At the PW91 level, Na₂FeO₃ (Cmc2₁) (+0.5% biaxial strain in the (001) plane) (remark: doubtful: the gap is so narrow that the bands may be inverted) shows a hole eff. mass (directional harmonic avg.) of 1.805 mₑ.

At the DFT-PBEsol level, Cr2SeTe (P-3m1) shows a total magnetic moment per atom of 1.93 μB per atom.

At the DFT-PBEsol level, Cd₃PBi (Cmme) shows a first-shell Bi bond distance (max.) of 3.281 Å.

According to DFT-PBEsol, Ti (Im3̄m) (at 10 GPa) has an electronic density of states near the Fermi level (within about 0.2 eV) of 1.907 states/eV per atom and a mean magnitude of the group velocity on the Fermi surface of 3.429 10⁵ m/s.

At the GLLB-SC level, a sheet of Hf3S4Se2 (+0.75% biaxial strain in its plane) (remark: doubtful) shows a CBM effective mass of 0.46 mₑ.

According to DFT-r2SCAN, HfWMo₂N₄ (P3m1) (at 5 GPa) has a relative volume variation of -1.427 %.

At the r²SCAN+rVV10 level, Na₂CaH₂Cl₂ (P4/mmm) shows a hole eff. mass (directional harmonic avg.) of 1.159 mₑ.

At the revPBE level, In₃B₃N₅As (P3m1) shows a calculated band gap of 0.00 eV.

At the DFT (LDA) level, WS2 (Pa-3) (at 1 GPa) shows an electronic density of states near the Fermi level (within about 0.4 eV) of 1.020 states/eV per atom.

At the DFT-PBEsol level, Fe₂PtNi₉ (P4/mmm) (+4.5% biaxial strain in the (100) plane) shows a c of 11.01 Å, a ρ_calc of 10.24 g/cm³, an average nearest-neighbor distance of 2.444 Å, a shortest Ni–neighbor distance in the first coordination shell of 2.408 Å, a first-shell Ni bond distance (max.) of 2.693 Å and a lattice strain perpendicular to the (100) planes of -5.640 %.

At the PBE+D3(BJ) level, LiPO2 (P3m1) shows a hole eff. mass (directional harmonic avg.) of 0.520 mₑ.

According to DFT-PBEsol, beta-NaFeO2-type MgSiN₂ (+3% biaxial strain in the (010) plane, other dimensions held) has a calculated minimum direct band gap of 3.894 eV. In the lab, MgSiN2 (Pna21) shows a smallest direct gap of 6.35 eV (film, optical transmittance).

According to TPSS, CaSrSn₂O₆ (P4/mmm) has a CBM effective mass of 0.22 mₑ.

According to DFT-PBE, GaAlN₂ (P3m1) (P3m1 order with 50% unlike pairs) has an E_rel (reference: P3m1 ordering, 25% unlike pairs) of 1.140 meV per atom.

At the DFT-PBEsol level, hexagonal Mg₂Ni shows a mean atomic volume of 16.6 Å³/atom. Experimentally, Mg2Ni (P6222) has a volume of 17.17 Å³/atom (diffraction).

According to RPBE+D3, Ag₃Bi₂SbS₆ (P3̄m1) (at 6 GPa) (remark: doubtful: the gap is so narrow that the bands may be crossed or inverted) has a calculated band gap of 0.13 eV.

According to DFT-PBEsol, β-Ge₃N₄ (+3.6% uniaxial strain along [1-100], other dimensions held) has an axial stress under uniaxial loading (tensile positive) of 10.34 GPa.

According to DFT-PBEsol, L12 Pt₃Ga (Pm3̄m) (+0.75% uniaxial strain along [111]) has a mean atomic volume of 14.8 Å³/atom. Experimentally, unstrained Pt3Ga (P4/mbm) has a volume of 14.76 Å³/atom (diffraction).

At the EAM (force field) level, PtAu (R3̄m) shows a G_Hill of 45.51 GPa, a polycrystalline Young's modulus (Hill) of 125.7 GPa, a stiffness matrix element C11 of 239.7 GPa, a stiffness matrix element C12 of 130.4 GPa, a stiffness matrix element C13 of 138.2 GPa and a stiffness matrix element C33 of 295.5 GPa.

At the DFT-PBEsol level, Cu₂Sc₂S₃Se (C2) (-2% uniaxial strain along [100]) shows a calculated band gap of 1.09 eV.

At the revPBE level, Ga₃AlO₆ (R32) (R32 order with 38% unlike pairs) shows a calculated band gap of 3.09 eV. When Al0.5Ga1.5O3 (alloy, monoclinic beta, C2/m) is measured, the band gap is 5.15 eV (film, XPS energy loss onset).

According to DFT-PBEsol, Pb₂ZrTiO₆ (Pmm2) has a first-shell Pb bond distance (max.) of 2.903 Å.

At the DFT (LDA) level, Pt₂Ir₂SiGe₃ (Pm) (on the lattice of Pt2Ni2SiGe3) shows an electronic density of states near the Fermi level (within about 0.2 eV) of 0.154 states/eV per atom.

At the DFT (LDA) level, CuO (P42/mmc) shows a min. optical phonon freq. at Γ (imag. as negative) of 174.3 1/cm.

According to DFT-PBE, AuAlO3 (C2/c) has a hole eff. mass (directional harmonic avg.) of 1.787 mₑ.

According to MACE-MPA-0 (machine-learned potential), InGaAlSb₃ (P3m1) (+3.6% uniaxial strain along [11-20], other dimensions held) has a strain energy per atom of 9.655 meV per atom and an axial stress under uniaxial loading (tensile positive) of 2.601 GPa.

According to DFT-PBEsol, YAlO3 (I4/mcm) has a ΔEf of -3.43 eV per atom. Measurements on YAlO3 (perovskite, Pnma) find a formation enthalpy of -3.7589 eV/atom (298 K).

At the GW (G0W0 from LDA) level, SrTiO₃ (R3m) shows a calculated band gap of 3.48 eV. Experiment gives SrTiO3 (perovskite, Pm-3m) a band gap of 3.25 eV (indirect).

According to DFT-PBEsol, CuGaO₂ (Cmc2₁) has a first-shell O bond distance (max.) of 2.090 Å.

According to MACE-MPA-0 (machine-learned potential), MoAl5 (P6322) has a mean atomic volume of 15.2 Å³/atom. As measured, it has a volume of 15.43 Å³/atom (diffraction).

According to PET-MAD-S 1.6 (machine-learned potential), TaCu (P4/nmm) (remark: without LO-TO splitting) has a highest phonon wavenumber at q = 0 (without LO–TO splitting) of 207 1/cm.

According to DFT-PBEsol, Al2AsSb (P-4m2) has a CBM effective mass of 0.10 mₑ.